With PBE+D3(BJ), we obtain for Cd3Ga2SnO8 (Cm) (+2% biaxial strain in the (100) plane, other dimensions held) (remark: doubtful: the gap is so narrow that the bands may be inverted) a m_e* of 0.11 mₑ.

With vdW-DF-cx, we obtain for intermetallic TaIr3 (Pm-3m) (on the lattice of FeIr3) a compression modulus of 518 GPa.

With GFN1-xTB (tight binding), we obtain for GeSi9 (Imm2) (+2.25% shear strain between [100] and [001]) an elastic strain energy of 2.021 meV/atom and a shearing stress of 1.271 GPa.

As measured, PbS0.5Se0.5 (alloy, Fm-3m) has a band gap of 0.33 eV (300 K). With HSE06@PBE, we obtain for Pb2SSe (Pmm2) a theoretical band gap of 0.87 eV.

Calculations on TaNbW2S4Se4 (P-6m2) (-1.6% biaxial strain in the (0001) plane) with PBE+D3(BJ) yield a theoretical band gap of 0.00 eV.

With PBEsol, we obtain for ZrTiO4 (zirconium titanium oxide) (C2/m) (+0.8% uniaxial strain along [010]) a longest center-to-vertex distance in the O coordination polyhedron of 2.203 Å and a mean transverse strain ε_trans of -0.207 %.

With optB88-vdW, we obtain for InBSb2 (R3m) (remark: without LO-TO splitting) a top zone-centre optical mode of 487 cm^-1.

Calculations on Al2PAs (P3m1) (+3% uniaxial strain along [0001]) with GFN1-xTB (tight binding) yield a cell volume per atom of 21.9 A^3/atom.

With rVV10, we obtain for MnZnCl2Br2 (C2/m) a cell volume per atom of 24.5 A^3/atom.

Calculations on Na3ZnYSe4 (sodium zinc yttrium selenide) (P-43m) with PBE yield a lowest optical phonon frequency at Γ (imaginary shown as negative) of 18.08 cm^-1.

Calculations on intermetallic Ti5Cr2Cu21 (P-3m1) with PBE yield a cell volume per atom of 13.3 A^3/atom.

Calculations on MnFeTe2 (manganese iron telluride) (P-3m1) (-0.5% biaxial strain in the (0001) plane) with PBEsol yield a strain component in the direction normal to (0001) of 0.397 %.

Calculations on CuGa5Se8 (copper gallium selenide) (P-42m) with PBEsol yield an E_form of -0.54 eV atom⁻¹.

With LDA, we obtain for Zr2CN (P-3m1) a density of states within about 0.4 eV of the Fermi energy of 0.231 states/eV per atom.

With r2SCAN, we obtain for zinc blende CuBr (+2% uniaxial strain along [111]) an elastic strain energy of 1.150 meV/atom and a uniaxial stress (tension positive) of 0.871 GPa.

With GFN1-xTB (tight binding), we obtain for Ge2Si3 (R3m) a m_e* of 0.32 mₑ.